[PBEsol] LaRuSi (space group P4/nmm), compare: unasked: GGA-PBEsol bandgap Eg = 0.00 eV
[HSE06] hexagonal Bi₂Ge₂Te₅: calculated Eg^dir = 1.10 eV
[r2SCAN] Zr₇Sn (space group Pm3̄), spin-unpolarized: density = 6.88 g/cm^3, cohesive energy Ec = 5.54 eV atom⁻¹, N(EF) = 1.50 per eV per atom
[HSE06] KN₃ (space group P2/m): calculated Eg^dir = 5.11 eV
[r2SCAN+U+rVV10] CrCl₂ (space group Immm): largest site-resolved magnetic moment = 3.42 Bohr magnetons, μ_0M_s = 0.00 T, energy gain of the FM state over the most stable alternative spin configuration = -7 meV per magnetic atom [expt.: CrCl2 (distorted rutile, Pnnm): ordered moment = 3.86 μB (for Cr)]
[r2SCAN+rVV10] RhTeCl (space group P2/m), spin-unpolarized: mean atomic volume = 23 Å^3/atom
[r2SCAN] LaPdBi (space group P6₃mc): calculated band gap = 0.0 eV [expt.: LaPdBi (F-43m): band gap = 0.05 eV (polycrystal, Arrhenius slope of high-temperature resistivity)]
[r2SCAN] KMn(SeO4)2 (space group P-1): density = 3.56 g/cm^3, energy above the convex hull of competing phases = 33 meV per atom, cohesive energy Ec = 3.88 eV atom⁻¹